Compound; Symmetry; System; Method; Remark; Result; expt.
hexagonal AlBN2; P-6m2; at 8 GPa; HSE06@PBE; -; computed direct band gap 3.276 eV; -
2H-CuGaO2; -; +3% biaxial strain in the (0001) plane; DFT (PBE); -; volume per atom 12.0 Å³ per atom; unstrained CuGaO2 (R-3m): volume 11.32 Å³/atom (diffraction)
CsAgFCl; P4/mmm; -; DFT (PBEsol); -; electron band mass 0.43 m_0; -
rhombohedral InGaS3; R32; -; DFT (PBEsol); -; computed band-gap energy 0.39 eV; InGaS3 (P61): band gap 2.73 eV (imaging spectroscopic ellipsometry)
HfN; Fm-3m; on the lattice of InN; PW91; -; "near-Fermi-level density of states (DOS, window half-width ≈ 0.2 eV) 0.356 states/eV per atom; average electron speed at the Fermi level 9.618 10⁵ m/s; VRH shear modulus G 108.1 GPa; isotropic Young's modulus in the Voigt–Reuss–Hill (VRH) scheme 265.5 GPa; second-order elastic constant C11 333.0 GPa; second-order elastic constant C12 77.74 GPa"; "unstrained HfN (Fm-3m): C11 679 GPa (295 K, neutron scattering); unstrained HfN (cubic, Fm-3m): shear modulus 202 GPa; unstrained HfN (fcc, Fm-3m): Young's modulus 530 GPa; unstrained HfN (rock salt, Fm-3m): C12 119 GPa"
rhombohedral BiGaS3; R3c; on the lattice of BiInS3; DFT (PBEsol); -; "mean NN distance 2.420 Å; average Ga-site bond length (6 nearest neighbors) 2.631 Å"; -
monoclinic ordered Ge0.5Si0.5O2; P2; -1.5% uniaxial strain along [001]; DFT (r2SCAN); without LO-TO splitting; top zone-centre optical mode 1117 1/cm; -
rutile TaO2; P42/mnm; -; WC; -; near-Fermi-level density of states (DOS, window half-width ≈ 0.2 eV) 0.395 states/eV per atom; -
hexagonal ordered Ta0.5Nb0.5C; P-6; -3% biaxial strain in the (10-10) plane; DFT-LDA; -; near-Fermi-level density of states (DOS, window half-width ≈ 0.4 eV) 0.578 states/eV per atom; -
trigonal TiV2MoN4; P-3m1; P-3m1 order with 9% unlike pairs; DFT (PBEsol); -; "mass density 6.938 g/cm³; mean NN distance 2.083 Å; cell length a 2.785 Å; unit-cell parameter c 21.50 Å"; -
V3Mn3Pb2; Pm; -; DFT (PBE); doubtful; "near-Fermi-level density of states (DOS, window half-width ≈ 0.2 eV) 0.786 states/eV per atom; spin polarization near the Fermi level 16.44 %; largest local magnetic moment (spin contribution) 2.156 μ_B"; -
Au6GaAlF12; R-3m; -; HSE06@PBE; -; computed band-gap energy 1.05 eV; -
cubic MoCr2; Fd-3m; -; DFT (PBEsol); -; near-Fermi-level density of states (DOS, window half-width ≈ 0.2 eV) 1.557 states/eV per atom; -
InGaSSe; -; sheet, +2.4% uniaxial strain in its plane, at right angles to a shortest lattice vector; HSE06@PBE; -; computed direct band gap 2.009 eV; -
MoAlB MAB phase; -; at 10 GPa; SevenNet-l3i5 (machine-learned potential); -; volume per atom 11.2 Å³ per atom; MoAlB (Cmcm) at ambient pressure: volume 11.61 Å³/atom (diffraction)
BeHgS2; P4/mmm; -; PET-MAD-S 1.6 (machine-learned potential); -; formation energy per atom -0.07 eV atom⁻¹; -